DFT results

At the DFT (LDA) level, In3Si2Bi2 (#12) shows a volume of 25.7 Å³/atom.
According to AM05, AlSiCN (#156) has a volume of 10.4 Å³/atom.
At the DFT-PBEsol level, wurtzite cadmium(II) selenide (#186) shows a volume of 28.1 Å³/atom. When CdSe (P63mc) is measured, the volume is 28.05 Å³/atom (diffraction).
At the DFT-r2SCAN level, CuRu4Ta3 (#47) (+1.5% uniaxial strain along [001]) shows a volume of 15.1 Å³/atom.
At the r²SCAN+rVV10 level, α-stannous sulfide shows a volume of 24.5 Å³/atom. In the lab, SnS (Pnma) shows a volume of 24.19 Å³/atom (diffraction).
At the DFT-PBEsol level, Mg2BaO3 (#71) shows a volume of 13.2 Å³/atom.
According to DFT-PBEsol, rutile iridium(IV) oxide has a volume of 10.5 Å³/atom. Experiment gives IrO2 (P42/mnm) a volume of 10.68 Å³/atom (diffraction).
According to DFT-r2SCAN, MoHfSi2C4 (#156) (+2% biaxial strain in the (0001) plane) has a volume of 12.7 Å³/atom.
According to AM05, La2AsTe (#123) has a volume of 30.9 Å³/atom.
At the SevenNet-l3i5 (machine-learned potential) level, ordered Mg0.5Zn1.5Cu (#65) shows a volume of 15.4 Å³/atom.
According to DFT-PBEsol, Ga2TiMg (#123) has a volume of 15.9 Å³/atom.
According to r²SCAN+D3(BJ), ZnPd (#12) has a volume of 13.8 Å³/atom. Experiment gives ZnPd (P4/mmm) a volume of 14.06 Å³/atom (diffraction).